Computed values

At the r²SCAN level, Sr2Fe3O8 [P-1] shows a bulk modulus of 99 GPa. At the r²SCANh level, Ca3Ga3SbSi2O14 [P321] shows an electronic permittivity of 3.04, a lowest optical vibration at Γ of 36 cm⁻¹ and a highest vibration at Γ, with the longitudinal shift of 1051 cm⁻¹. At the HSE level, delafossite NdCuO2 (remark: 4f levels left out) shows a computed band gap of 3.78 eV. When it is measured, the optical gap is 3.14 eV (powder). At the Ziman's formula (on r²SCAN's electron-phonon coupling, with PBEsol's spin-orbit correction) level, ordered Ta2Se0.5S0.5 [P4mm] shows a rise of the phonon-limited resistivity with temperature at 300 K in r2SCAN, with any correction for spin-orbit coupling of 0.355 % per K. At the r²SCAN, intrinsic part, bands filled at 300 K level, PdPt4 [I4/m] (remark: without its moments) shows a spin Hall conductivity in r2SCAN of 2018 ħ/e S/cm and a spin Hall conductivity in r2SCAN with the spin along its own flow of 318 ħ/e S/cm. According to r²SCAN, the (101) surface of SrCoGa4 [Pmma] (no spin) has a surface energy of 1.13 J/m2. At the r²SCAN level, the (2 1 1) face of chalcopyrite AGSe [I-42d] shows a surface energy of 0.46 J/m2. At the HSE level, ordered Mg0.25Cd0.75Se [P-43m] shows a lattice thermal conductivity in its best direction at 300 K by the Boltzmann equation in HSE06 of 6.32 W/(m K). According to r²SCAN, Ba2Au7In12 [P-6] has a volume of 24.1 Å³/atom. At the phonons alone in r²SCAN, at 300 K level, Ti4GeN2 [Cmcm] shows a mean free path of electrons at 300 K in r2SCAN, with any correction for spin-orbit coupling of 4.5 nm and a phonon-limited resistivity at 300 K in r2SCAN, with any correction for spin-orbit coupling of 43.23 μΩ cm. According to r²SCAN, Pu4C2Cl5 [Immm] has a net moment of 0.99 μB/atom. At the r²SCAN+rVV10 level, ZnInGaSe4 [I-4] shows a lattice thermal conductivity along a at 300 K by the Boltzmann equation in r2SCAN of 6.33 W/(m K), a lattice thermal conductivity along b at 300 K by the Boltzmann equation in r2SCAN of 6.33 W/(m K), a lattice thermal conductivity along c at 300 K by the Boltzmann equation in r2SCAN of 6.15 W/(m K), a free path beyond which half of the heat is carried at 300 K by the Boltzmann equation in r2SCAN of 81.8 nm, a mean lattice thermal conductivity with one isotope of each element at 300 K by the Boltzmann equation in r2SCAN of 6.42 W/(m K) and a share of the heat-carrying phonons' scattering that is by four-phonon collisions at 300 K by the Boltzmann equation in r2SCAN of 8.6 %. At the HSE level, calcium metaniobate [Cmcm] shows a computed band gap of 3.27 eV. According to r²SCAN+rVV10, MgPdZn2 [Fm-3m] has an energy of formation of -0.36 eV/atom. At the r²SCAN level, the (1 0 0) face of Tm2Mo3Si4 [P21/c] shows a work function of 4.29 eV. According to r²SCAN, the (1 0 0) face of HfW [Pm-3m] has a surface energy of 2.20 J/m2. According to AMSET without the carriers' screening of phonons (r²SCAN's bands fitted to HSE06's, with spin-orbit coupling), La2GeCl2 [R-3m] (temperature: 900, bands: hse06, carriers: holes, doping: 19) has a mobility of holes at 900 K by AMSET of 2 cm²/(V s), a mobility of holes at 900 K by AMSET along the second-best axis of 2 cm²/(V s), a share of polar phonons in the pure crystal's scattering of holes at 900 K of 89 %, a rate at which polar phonons scatter holes in the pure crystal at 900 K of 562.6 per ps, a mobility with 10¹⁹ holes per cm³ at 900 K by AMSET of 2 cm²/(V s) and a conductivity with 10¹⁹ holes per cm³ at 900 K by AMSET of 7 S/cm. At the r²SCAN+D4 level, Sb4SeS2 [R-3m] shows a bulk modulus of 34 GPa. At the r²SCAN level, Fe3Rh5 [Cmmm] shows a bulk modulus of 221 GPa. According to G0W0 from r²SCAN (with r²SCAN's spin-orbit coupling added), AlSe [R3m] has a computed least direct gap by G0W0 with spin-orbit coupling of 3.58 eV and a computed excess of the least direct gap over the band gap by G0W0 with spin-orbit coupling of 1.37 eV. At the Boltzmann equation in r²SCAN+rVV10 level, ordered InTe0.5Se0.5 [P-6m2] shows a share of the lattice thermal conductivity that is tunnelling between modes at 300 K by the Boltzmann equation in r2SCAN of 1.00 %, a ratio of the best direction's lattice thermal conductivity to the worst's at 300 K by the Boltzmann equation in r2SCAN of 11.25, a lattice thermal conductivity in its worst direction at 300 K by the Boltzmann equation in r2SCAN of 0.68 W/(m K), a mean width of the phonons, as a share of their frequency, at 300 K by the Boltzmann equation in r2SCAN of 1.00 % and a mean lattice thermal conductivity at 300 K by the Boltzmann equation in r2SCAN of 5.36 W/(m K). At the r²SCAN level, perovskite NaMoO3 shows a shear modulus of 111 GPa and a Young's modulus of 283 GPa. At the r²SCAN level, dipotassium tungstate [C2/m] shows a net moment of 0.00 μB/atom. According to PBEsol, with HSE06's band energies, magnesium indium telluride [I-4] has a weighted hole mobility, the mobility times the density-of-states mass to the power 3/2 of 46 cm²/(V s) and a hole mobility in the basal plane, where the crystal is tetragonal, trigonal or hexagonal of 86 cm²/(V s).